{"formula": "lithium hydride", "sg": "Fm-3m", "xc": "DFT-PBEsol", "remark": "doubtful", "cell volume per atom [A^3/atom]": 8.0, "lab value": "volume 8.16 Å³/atom (diffraction)"}
{"formula": "Mg2Zn4S3Se3", "sg": "P3m1", "case": "point defect Ga_Zn (site 2 of 4), 1/12 substitution", "xc": "PET-OMat-S (machine-learned potential)", "substitutional energy [eV]": 1.07}
{"formula": "ordered Mg0.5Hg0.5S", "sg": "P-4m2", "case": "neutral point defect V_S, pure-element reservoirs, 32-atom supercell", "xc": "PBE+D3(BJ)", "remark": "doubtful: it includes the strain energy of another functional's geometry", "defect formation enthalpy ΔH_f [eV]": 2.46}
{"formula": "NaLiTa2O6", "sg": "R3", "xc": "DFT-PBE", "remark": "doubtful", "CBM effective mass [mₑ]": 2.62}